Crystal  Space group  Case  Functional  Remark  Result  experimental value
sillimanite (Al2SiO5)  Pnma  -  DD-r2SCANH  -  calculated band gap 9.37 eV  band gap 9.1 eV (single crystal, XPS valence edge plus core-level electron energy loss onset)
LaRuGa2  Pnma  -  r2SCAN+rVV10  -  Wulff shape elongation 1.07; degree of flatness of the equilibrium particle shape 1.03; percentage area of the main crystallographic form in the equilibrium habit 20 %; mean surface energy of the equilibrium morphology 1.413 J/m^2; energy of formation of a 5 nm nanocrystal -0.426 eV atom⁻¹; Wulff shape sphericity Ψ 0.96  -
stannite-type Cu2HgGeTe4  -  -  r2SCAN+rVV10  -  ρ_calc 6.70 g/cm^3; energy above the convex hull of competing phases 3 meV per atom; cohesive energy (E_coh) 2.99 eV atom⁻¹  density 6.743 g/cm³ (tetragonal, calculated from X-ray cell)
In31TcTe16Se32  Cm  -  r2SCAN+rVV10  -  formation energy per atom -0.54 eV atom⁻¹  -
CaCo3(P2O7)2  P21/c  (100)-oriented surface  r2SCAN+U  -  H adsorption energy at an anion site 0.56 eV  -
Ba3Pt2Bi3  Cmcm  -  r2SCAN+rVV10  -  mean atomic volume 31.1 Å³ per atom  -
MgSiAsP  I212121  -  hybrid DFT (HSE06)  -  calculated direct band gap 1.85 eV  -
BaCu9Ge4  I4/mcm  -  DFT (r2SCAN)  -  average formation energy E_f for a vacancy set 0.48 eV  -
PdSbO4  Cmmm  -  DFT (r2SCAN)  -  mean atomic volume 11.6 Å³ per atom  -
Sb3TeS2  P-3m1  -  r2SCAN+D4  -  net spin moment 0.00 μ_B/atom  -
HgCd2Se3  Cc  -  hybrid DFT (HSE06)  -  calculated direct band gap 0.93 eV  -
Mg4NiIn8Sn3As16  I-4m2  -  r2SCAN+rVV10  -  formation energy per atom -0.32 eV atom⁻¹  -
BaGaBi2  Cmcm  -  r2SCAN+rVV10  -  formation energy per atom -0.52 eV atom⁻¹  -
Ba3MgTa2O9  P63/mmc  -  r2SCAN+U, scaled to measurement  -  r²SCAN+U emission energy Eem of Mn²⁺ 1.70 eV  -
CdGa4P4S  R3m  -  HSE06+D3  -  formation energy per atom -0.53 eV atom⁻¹  -
ScAlCO  P63mc  -  r2SCAN+rVV10  -  shear modulus 128 GPa; Young's modulus of elasticity 314 GPa  -
Be2GeO4  R-3  -  DFT (r2SCAN)  -  bulk modulus B 175 GPa  -
Ba3Lu4O9  R32  (02-27)-oriented surface  r2SCAN+rVV10  -  surface energy 1.23 J/m^2  -
Sc4HfN4  R-3m  P in an interstitial position  DFT (r2SCAN)  -  binding energy Eb of one inserted P atom 2.70 eV; change in cell volume induced by one extra phosphorus atom 15.7 Å³; change in the cell's net magnetic moment due to a single phosphorus interstitial 0.00 μB  -
Cs3Ag2F6  C2/c  -  HSE06+D3  the magnetic order is undecided  largest site-resolved magnetic moment 0.60 μB; magnetization 0.05 T; energetic preference for ferromagnetism over the lowest-lying alternative ordering 0.0 meV per magnetic atom  -
Ca2NCl  R-3m  -  hybrid DFT (HSE06)  -  mean atomic volume 19.1 Å³ per atom  -
D023 MnPd3  I4/mmm  -  DFT (r2SCAN)  -  shear modulus 55 GPa; Young's modulus of elasticity 149 GPa  -
pseudowollastonite-type BaGeO3  C2/c  -  DFT (r2SCAN)  -  Wulff shape elongation 1.44; degree of flatness of the equilibrium particle shape 1.08; percentage area of the main crystallographic form in the equilibrium habit 25 %; mean surface energy of the equilibrium morphology 0.624 J/m^2; energy of formation of a 5 nm nanocrystal -2.406 eV atom⁻¹; Wulff shape sphericity Ψ 0.90  -
BaAg2Al3  P6/mmm  (21-30)-oriented surface  DFT (r2SCAN)  perhaps lowered by a distortion  surface energy 0.87 J/m^2  -